Simulation summary

formula & symmetry & case & functional & computed band-gap energy [eV] & observed \\
\hline
ZrRuSi & P-62m & (0001) plane strained biaxially by -1% & DFT-PBE & 0.0 & unstrained ZrRuSi (Fe2P type, P-62m): band gap = 0 eV (a metal, no gap) \\
L12 MgAg$_3$ & Pm-3m & (001) plane strained biaxially by +1% & WC & 0.0 & - \\
TaNiH & Amm2 & - & DFT-r2SCAN & 0.0 & - \\
ordered Si$_{2.5}$Ge$_{0.5}$N$_4$ & Pm & (001) plane strained biaxially by +2% & GFN1-xTB (tight binding) & 3.7 & - \\
ordered BaAl$_2$As$_{0.5}$P$_{1.5}$ & P2$_1$ & - & DFT-HSE06 & 1.6 & - \\
strontium hexaboride & Pm-3m & under uniaxial strain of -2.4% in the [110] direction & vdW-DF-C09 & 0.0 & unstrained SrB6 (cubic hexaboride, Pm-3m): band gap = 1.15 eV (single crystal, ARPES) \\
ScB$_7$P$_8$ & Pmm2 & - & r2SCAN+rVV10 & 0.0 & - \\
Rh2O3(II)-type indium oxide & - & (001) plane strained biaxially by +1% & PBE0@PBE & 3.1 & unstrained In2O3 (cubic, Ia-3): band gap = 2.8 eV (direct) \\
CaCd$_2$As$_2$ & P-3m1 & lattice parameters set to CaCd$_2$Sb$_2$ values & PBEsol0 & 0.8 & - \\
ZnGeNAs & P3m1 & under 5 GPa & DFT-PBEsol & 0.0 & - \\
sinoite (disilicon dinitride oxide) & - & [001] axis strained by +2%, remaining dimensions unchanged & HSE06@PBE & 6.3 & - \\
w-boron nitride & P6$_3$mc & - & AM05 & 5.0 & BN (hexagonal, P63/mmc): band gap = 5.8 eV (298 K) \\